Calculated properties

Calculations on NiPdFeMn (space group P4mm) (under +2.25% shear between [100] and [001]) with GGA-PBEsol yield an average nearest-neighbor distance ⟨d<sub>NN</sub>⟩ of 2.504 Å, a minimum first-shell distance around Ni of 2.454 Å and a maximum first-shell bond length around nickel of 2.670 Å.
With PET-MAD-S 1.6 (machine-learned potential), we obtain for CuPbRb<sub>2</sub>Br<sub>6</sub> (space group P4/mmm) (at 1.5 GPa) an atomic volume of 33 Å³ per atom.
With PET-OMAD-S (machine-learned potential), we obtain for HfZrMo4N6 (space group P312) (-0.5% biaxial strain in the (0001) plane) an atomic volume of 10 Å³ per atom.
With GGA-PBEsol, we obtain for orthorhombic ordered Ba0.5Ca0.5TiO3 (space group Imm2, #44) (under biaxial strain of +1% in the (100) plane) an atomic volume of 12 Å³ per atom.
With LAK, we obtain for Hf3TiO8 (space group I-42m) an electron effective mass of 3.11 m_0.
Calculations on RuRb<sub>2</sub>F<sub>6</sub> (space group P-3m1) with GGA-PBE yield a magnetization M of 0.2 Bohr magnetons per atom.
With DFT-LDA, we obtain for Hg<sub>2</sub>BaAs<sub>2</sub> (space group I4/mmm) a mean density of states in a window of roughly ±0.2 eV centred on E<sub>F</sub> of 0.368 states/eV per atom.
With revPBE+D3, we obtain for Ga2TeSe (space group R3m) (+2.25% uniaxial strain along [1-100]) an energy relative to the unstrained structure of 2.640 meV atom⁻¹ and a uniaxial stress σ (positive in tension) of 1.458 GPa.
Calculations on CsBr (space group Fm-3m) (at the lattice parameters of CsCl) with revPBE (remark: doubtful) yield a hole effective mass (harmonic mean over directions) of 1.611 m_0.
Calculations on Ti<sub>2</sub>HfPb<sub>3</sub>O<sub>9</sub> (space group Pmm2) with SCAN (remark: doubtful) yield a hole effective mass (harmonic mean over directions) of 0.521 m_0.
Calculations on TiSi<sub>3</sub>C<sub>4</sub> (space group P3m1) with PET-OMAD-S (machine-learned potential) (remark: without LO-TO splitting) yield a maximum zone-center phonon frequency (no LO-TO splitting) of 855 1/cm.
With GGA-PBEsol, we obtain for ordered Hf<sub>0.75</sub>Zr<sub>0.25</sub>O<sub>2</sub> (space group Pmm2) ((100) plane strained biaxially by +0.8%) a cell length a of 3.539 Å, a b lattice parameter of 7.178 Å, a unit cell dimension c of 5.183 Å, a ρ of 9.519 g/cc, an average nearest-neighbor distance ⟨d<sub>NN</sub>⟩ of 2.057 Å and a minimum first-shell distance around O of 2.050 Å.
Calculations on SnHf<sub>3</sub>O<sub>8</sub> (space group Amm2) with r²SCAN yield a formation energy from the elements of -3.3 eV/atom.
Calculations on NaRb<sub>2</sub>SbCl<sub>6</sub> (space group Fm-3m) (at the lattice parameters of Rb<sub>2</sub>CuSbCl<sub>6</sub>) with optB88-vdW yield an electron effective mass of 0.55 m_0.
Calculations on AgPt (space group Pm-3m) with GGA-PBE yield a mean carrier speed at the Fermi energy of 3.711 10⁵ m/s.
Calculations on ZnCoPb<sub>2</sub>O<sub>4</sub> (space group P4/mmm) with PBE+U yield a magnetization M of 0.3 Bohr magnetons per atom.
In the lab, Hf0.5Ti0.5O2 (orthorhombic, Pbcn) shows an optical gap of 3.42 eV (nanostructure, nanocrystalline sputtered film, allowed indirect transition, optical transmission). Calculations on ordered Hf<sub>0.5</sub>Ti<sub>0.5</sub>O<sub>2</sub> (space group P2<sub>1</sub>) with HSE yield a theoretical band gap of 4.0 eV.
With SevenNet-l3i5 (machine-learned potential), we obtain for Y6AlN7 (space group C2/m) a formation energy from the elements of -1.5 eV/atom.
Calculations on monoclinic Co1 Ge4 Ni2 Ru1 (space group Pm) (under biaxial strain of +1.5% in the (001) plane) with GGA-PBEsol yield a cell length a of 8.340 Å, a b lattice parameter of 3.223 Å, a unit cell dimension c of 8.179 Å, a ρ of 8.635 g/cc, an average nearest-neighbor distance ⟨d<sub>NN</sub>⟩ of 2.359 Å and a minimum first-shell distance around Ge of 2.285 Å.
Calculations on Ga<sub>6</sub>PAs<sub>3</sub>Sb<sub>2</sub> (space group Pmm2) (at the lattice parameters of In<sub>6</sub>PAs<sub>3</sub>Sb<sub>2</sub>) with DFT-LDA yield an average nearest-neighbor distance ⟨d<sub>NN</sub>⟩ of 2.647 Å and a mean distance between the gallium site and the 4 closest atoms of 2.664 Å.
Calculations on Si<sub>3</sub>P<sub>4</sub> (space group P6<sub>3</sub>/m) with HSE (remark: doubtful: the step to a band edge, which was taken from another method's bands, may not hold here) yield a theoretical E<sub>g</sub>^dir of 0.584 eV.
With GGA-PBE, we obtain for Al<sub>2</sub>InScN<sub>4</sub> (space group I-4) ((001) biaxial strain, ε<sub>∥</sub> = +2%, ε<sub>⊥</sub> = 0) a theoretical E<sub>g</sub>^dir of 2.440 eV.
With GGA-PBEsol, we obtain for Cu<sub>3</sub>Ni<sub>4</sub>Co<sub>3</sub> (space group P3m1) ((0001) plane strained biaxially by -1%) a cell length a of 2.442 Å, a unit cell dimension c of 20.35 Å, a ρ of 9.512 g/cc, an average nearest-neighbor distance ⟨d<sub>NN</sub>⟩ of 2.430 Å, a minimum first-shell distance around Co of 2.397 Å and a maximum first-shell bond length around cobalt of 2.530 Å.
With r²SCAN, we obtain for Zr<sub>5</sub>CN<sub>4</sub> (space group C2/m) ((100) plane strained biaxially by +3%) an atomic volume of 13 Å³ per atom.
Calculations on a two-dimensional (2D) nanosheet of SnCuO<sub>2</sub> (in-plane uniaxial ε = +0.8%, ⊥ shortest lattice translation) with GGA-PBEsol yield an energy relative to the unstrained structure of 0.302 meV atom⁻¹ and a uniaxial membrane stress (negative in compression) of 0.474 N/m.
Calculations on ZnSiO3 (space group C2/m) (+2% uniaxial strain along [010]) with PET-MAD-S 1.6+D3(BJ) (machine-learned potential) yield an energy relative to the unstrained structure of 3.497 meV atom⁻¹ and a uniaxial stress σ (positive in tension) of 5.904 GPa.
Experiment gives CoLuC2 (Amm2) a = 3.421, b = 4.488, c = 5.989 Å (295 K, powder X-ray diffraction, on the paper's own axes). Calculations on CoLuC<sub>2</sub> (space group Amm2) with GGA-PBE yield a cell length a of 3.458 Å, a b lattice parameter of 4.479 Å, a unit cell dimension c of 5.943 Å, a ρ of 9.306 g/cc and an average nearest-neighbor distance ⟨d<sub>NN</sub>⟩ of 1.816 Å.
As measured, unstrained CrSi2 (P6222) has a smallest direct gap of 0.67 eV (optical absorption). Calculations on C40 CrSi<sub>2</sub> (+2.4% uniaxial strain parallel to [0001]) with GW (G0W0@PBE) yield a theoretical E<sub>g</sub>^dir of 0.793 eV.
Calculations on W<sub>2</sub>GaCuO<sub>8</sub> (space group P2) with GGA-PBE yield an electron effective mass of 1.54 m_0.
Calculations on Ni<sub>4</sub>PtCu<sub>2</sub>Fe (space group P4mm) with MACE-MPA-0 (machine-learned potential) (remark: without LO-TO splitting) yield a maximum zone-center phonon frequency (no LO-TO splitting) of 253 1/cm.
Calculations on InF (space group Pm-3m) with MACE-MPA-0 (machine-learned potential) yield an atomic volume of 20 Å³ per atom.
With LAK, we obtain for TaVN2 (space group P-3m1) a mean density of states in a window of roughly ±0.2 eV centred on E<sub>F</sub> of 0.402 states/eV per atom and a mean carrier speed at the Fermi energy of 2.855 10⁵ m/s.